{"compound": "ZrNb3O6", "space_group": "R-3", "method": "HSE06, on the structure from r2SCAN", "electronic permittivity in HSE06": 5.81}
{"compound": "Sn2SeBr2", "space_group": "R-3m", "method": "HSE06, on the structure from r2SCAN+rVV10", "electronic permittivity in HSE06": 8.20}
{"compound": "Au2(SeO3)2(SeO4)", "space_group": "Cmc21", "method": "HSE06, on the structure from r2SCAN+rVV10", "electronic permittivity in HSE06": 3.96}
{"compound": "WMo2O6", "space_group": "P42/mnm", "method": "HSE06, on the structure from r2SCANh", "electronic permittivity in HSE06": 8.70}
{"compound": "Li3Mn2Cl8", "space_group": "P2/c", "method": "HSE06, on the structure from r2SCAN+U+rVV10", "electronic permittivity in HSE06": 3.32}
{"compound": "K2W2O7", "space_group": "P21/c", "method": "HSE06, on the structure from r2SCAN", "electronic permittivity in HSE06": 3.60}
{"compound": "Li2O", "space_group": "Fm-3m", "method": "HSE06, on the structure from r2SCAN+rVV10", "electronic permittivity in HSE06": 2.69, "observed": "electronic permittivity = 2.68 (infrared reflectivity)"}
{"compound": "AgIn3Sb2Te2", "space_group": "P-4m2", "method": "HSE06, on the structure from HSEsol", "electronic permittivity in HSE06": 10.91}